| Formula | Space group | System | Functional | Remark | Result | experimental value |
|---|---|---|---|---|---|---|
| Rb2TiCl4Br2 | I4/mmm | +2.4% biaxial strain in the (001) plane, other dimensions held | GGA-PBEsol | - | energy relative to the unstrained cell 2.757 meV/atom; mean in-plane stress, positive in tension 0.605 GPa | - |
| Cs2Ti2O5 | C2/m, monoclinic | - | SevenNet-0 (machine-learned potential) | - | lowest optical phonon at the zone centre (negative if imaginary) 39.77 cm⁻¹ | - |
| BaCuGaSn2 | I4mm | on the lattice of BaPtGaSn2 | GGA-PBEsol | - | density of states within about 0.2 eV of the Fermi level 0.341 states/eV per atom; Drude plasma energy (mean over directions) 5.159 eV; Drude plasma energy (in the basal plane) 5.756 eV; Drude plasma energy (along c) 3.683 eV; resistivity times mean free path, ρλ (mean over directions) 16.63 10⁻¹⁶ Ω m²; resistivity times mean free path, ρλ (in the basal plane) 13.85 10⁻¹⁶ Ω m² | - |
| chalcopyrite-type ZnSiP2 | - | at 5 GPa | GGA-PBEsol | without LO-TO splitting | highest zone-center phonon 515 cm⁻¹ | ZnSiP2 (I-42d) at ambient pressure: highest zone-centre phonon = 494 cm⁻¹ (optical phonon spectroscopy) |